DFT results

Within PET-MAD-S 1.6 (machine-learned potential), Nb2Se3 in P21/m, no. 11 is found to have a volume of 20.9 Å³/atom. Experiment gives Nb2Se3 (P21/m) a volume of 20.02 Å³/atom (diffraction).

sylvanite (AuAgTe4) (under uniaxial strain of -0.75% in the [010] direction) was studied in DFT-PBEsol, where its volume equals 26.7 Å³/atom. In the lab, unstrained AuAgTe4 (P2/c) shows a volume of 27.76 Å³/atom (diffraction).

Within DFT-PBEsol, Sn2PO4Cl in Ama2 (+1.6% biaxial strain in the (001) plane) is found to have a computed smallest direct gap of 2.582 eV.

willemite-II Si3N4 in I-43d (+1% uniaxial strain along [001]) was studied in DFT-PBE, where its lowest optical phonon at the zone centre (negative if imaginary) equals 276.0 cm⁻¹, its mean electronic relative permittivity equals 4.700, its long-wavelength refractive index (mean over directions) equals 2.168 and its birefringence (extraordinary less ordinary index) equals 0.005. When unstrained Si3N4 (amorphous) is measured, the electronic permittivity is 3.8 and the refractive index is 2 (at 1060 nm, 298 K).

AuAgHg2 in Pmm2, no. 25 (-0.75% equibiaxial strain in (001)) was studied in DFT-PBE, where its density of states at the Fermi level equals 0.331 states/eV per atom.

A sheet of InGaS2 was studied in HSE06@PBE, where its computed smallest direct gap equals 2.673 eV.

PbCdSe2 in R-3m was studied in DFT-r2SCAN, where its volume equals 26.0 Å³/atom.

Within DFT-PBE, ZnSnCSe in I212121, no. 24 is found to have a volume of 19.9 Å³/atom.

An ultrathin sheet of MoSe2 (biaxially strained in plane by +0.5%) was studied in GFN1-xTB (tight binding), where its computed smallest direct gap equals 1.249 eV.

RuCo2NiSi8 in C2/m, no. 12 was studied in LAK (remark: doubtful: it includes the strain energy of another functional's geometry), where its formation energy equals -0.19 eV/atom.

Within DFT-PBEsol, SnGeSi2O8 in Cmm2 is found to have a volume of 9.3 Å³/atom.

Within GFN1-xTB (tight binding), In2Ga3N5 in C2 (-3% uniaxial strain along [010]) is found to have a volume of 14.3 Å³/atom.